Computed values

molybdenum chromium silicide (MoCr2Si6) (C222, No. 21) (+1% (010) biaxial strain) was studied in PBEsol, where its cell length a equals 4.516 Å, its lattice constant b equals 7.668 Å, its c-axis lattice parameter equals 6.470 Å, its crystallographic density Dx equals 5.461 g/cm^3, its nearest-neighbor distance averaged over all atoms equals 2.484 Å and its shortest Cr–neighbor distance in the first coordination shell equals 2.464 Å.
When AlCl3 (C2/m) is measured, a = 5.914, b = 10.234, c = 6.148 Å (diffraction structure refinement, on the paper's own axes). When unstrained AlCl3 (C2/m) is measured, the density is 2.44 g/cm³ (given as relative density). AlCl3 (aluminum chloride) (C2/m, No. 12) (-1% (001) biaxial strain) was studied in PBE+D3(BJ), where its cell length a equals 5.872 Å, its lattice constant b equals 10.16 Å, its c-axis lattice parameter equals 6.164 Å, its crystallographic density Dx equals 2.533 g/cm^3, its nearest-neighbor distance averaged over all atoms equals 2.322 Å and its shortest Cl–neighbor distance in the first coordination shell equals 2.321 Å.
Ga3SeS2 (C2/m, No. 12) was studied in PBE+D3(BJ), where its cell length a equals 19.00 Å, its lattice constant b equals 3.663 Å, its c-axis lattice parameter equals 8.068 Å, its crystallographic density Dx equals 4.313 g/cm^3, its nearest-neighbor distance averaged over all atoms equals 2.368 Å and its lattice parameter β (conventional cell) equals 104.9 degrees.
Within PBEsol, Pb2ZrSnO6 (I4/m) (at 8 GPa) is found to have a cell length a of 5.651 Å, a c-axis lattice parameter of 8.206 Å, a crystallographic density Dx of 9.128 g/cm^3, a nearest-neighbor distance averaged over all atoms of 2.147 Å, a shortest O–neighbor distance in the first coordination shell of 2.033 Å and a longest O bond length in the first coordination shell of 2.060 Å.